First-principles data

We ran DFT (PBEsol) on tetragonal RhCo5Al6 in P4/mmm and found that its volume is 11.6 Å³/atom.
We ran optB88-vdW on monoclinic Sn8SSe3Te4 in C2/m and found that its energy of formation is -0.39 eV/atom.
We ran WC on MnCoSn2 in Fm-3m (remark: not the ground state) and found that its net moment is 0.67 μB/atom.
We ran DFT (PBE) on trigonal Cd3HgZn2Te6 in P3m1 and found that its mean electron mass is 0.04 m_e.
When cubic Li2CuBi in Fm-3m is calculated with RPBE (remark: without LO-TO splitting), the top optical phonon is 301 cm-1.
We ran DFT (PBE) on cubic Pb2Nb2O7 in Fd-3m (under biaxial strain of -0.8% in the (001) plane) and found that its mean electron mass is 0.91 m_e.
We ran DFT (PBE) on zinc telluride (ZnTe) (external pressure of 2 GPa) and found that its volume is 28.3 Å³/atom. In the lab, ZnTe (F-43m) at ambient pressure shows a volume of 28.22 Å³/atom (diffraction).
We ran DFT (PBE) on rhombohedral SnSi4C5 in R3m and found that its energy of formation is 0.05 eV/atom.